rigid-ion Morse (force field) run on ZrSi3O8 in Fmm2, +1.5% biaxial strain in the (100) plane finished: volume = 21.5 Å³ per atom
PBEsol run on ordered Zr0.25Hf0.75O2 in #21 finished: volume = 14.0 Å³ per atom
PBE run on Ga2AlN3 in #186 finished: volume = 11.4 Å³ per atom
PBE run on rock salt SrO, P = 6 GPa finished: volume = 16.5 Å³ per atom [lab value: SrO (Fm-3m) at ambient pressure: volume = 14.99 Å³/atom (diffraction)]
MACE-MPA-0 (machine-learned potential) run on BaSnHf2O6 in #123 finished: volume = 14.6 Å³ per atom
PBEsol run on Sn3Si3C4Ge2 in #8, ε_biax = +1% in the (001) plane finished: volume = 16.3 Å³ per atom
PBEsol run on Hf4NbTa5Si6 in P3 finished: volume = 16.7 Å³ per atom
r2SCAN run on Hf2Ti3NbN6 in #12, ε_biax = -2% in the (001) plane finished: volume = 10.2 Å³ per atom
MACE-MPA-0 (machine-learned potential) run on Ca2BiTaO6 in #123 finished: volume = 15.2 Å³ per atom
PBEsol run on β-Si3N4, initial structure: P63 finished: volume = 10.6 Å³ per atom [lab value: volume = 10.39 Å³/atom (200 K, diffraction)]
rev-vdW-DF2 run on ordered Mg0.5Zn0.5Cl2 in #115, ε_[110] = -1%, uniaxial finished: volume = 24.9 Å³ per atom
SevenNet-l3i5 (machine-learned potential) run on MgInAlO4 in #160, P = 6 GPa finished: volume = 11.1 Å³ per atom
PET-OMAD-S+D3(BJ) (machine-learned potential) run on 21R-SiC in R3m, +1.5% biaxial strain in the (11-20) plane finished: volume = 10.4 Å³ per atom [lab value: unstrained SiC (P3m1): volume = 10.35 Å³/atom (diffraction)]
r2SCAN+rVV10 run on B2Te5 in I4/m finished: volume = 26.5 Å³ per atom
PBE run on HfSi5N8 in #6 finished: volume = 11.6 Å³ per atom
r2SCAN run on NbVTi2Si4 in #47 finished: volume = 14.4 Å³ per atom
SevenNet-l3i5+D3(BJ) (machine-learned potential) run on Cu2InAlTe4 in #82 finished: volume = 28.3 Å³ per atom
PBE run on Mg5CdO6 in #10 finished: volume = 10.3 Å³ per atom
PET-OMAD-S (machine-learned potential) run on anatase (TiO2) finished: volume = 11.3 Å³ per atom [lab value: volume = 11.17 Å³/atom (diffraction)]
LDA run on PbZrTe3 in #160 finished: volume = 30.4 Å³ per atom
PBEsol run on MoSnSi in P3212, -1% biaxial strain in the (0001) plane finished: volume = 16.0 Å³ per atom
PBE run on cubic AlSb finished: volume = 30.1 Å³ per atom [lab value: volume = 28.86 Å³/atom (diffraction)]
PBE+D3 run on InGa3Sb3As in #38 finished: volume = 29.9 Å³ per atom
PBE run on Ti2NbTa2C5 in C2/m, +0.75% biaxial strain in the (100) plane finished: volume = 11.0 Å³ per atom
GFN1-xTB (tight binding) run on corundum-type Ti2O3 in R-3c finished: volume = 9.5 Å³ per atom [lab value: volume = 10.53 Å³/atom (diffraction)]
PET-MAD-S 1.6 (machine-learned potential) run on NbIr in P4/mmm finished: volume = 16.0 Å³ per atom [lab value: volume = 15.67 Å³/atom (diffraction)]
PET-MAD-S 1.6+D3(BJ) (machine-learned potential) run on rhombohedral BaTiO3 in R3m, +2% biaxial strain in the (0001) plane finished: volume = 13.3 Å³ per atom [lab value: unstrained BaTiO3 (R3m): volume = 12.83 Å³/atom (diffraction)]
GFN1-xTB (tight binding) run on ordered Sn0.25Si0.75C in #160 finished: volume = 12.8 Å³ per atom
PBEsol run on InGa2N2Sb in #44, ε_biax = -1% in the (001) plane finished: volume = 16.8 Å³ per atom
LDA run on Na2PtO2 in #71, ε_biax = -2.4% in the (001) plane finished: volume = 12.6 Å³ per atom [lab value: unstrained Na2PtO2 (Immm): volume = 13.71 Å³/atom (diffraction)]
PBEsol run on Zn3O4 in Fd-3m finished: volume = 10.6 Å³ per atom
SevenNet-0+D3(BJ) (machine-learned potential) run on ZrS2 in #137 (remark: doubtful) finished: volume = 20.1 Å³ per atom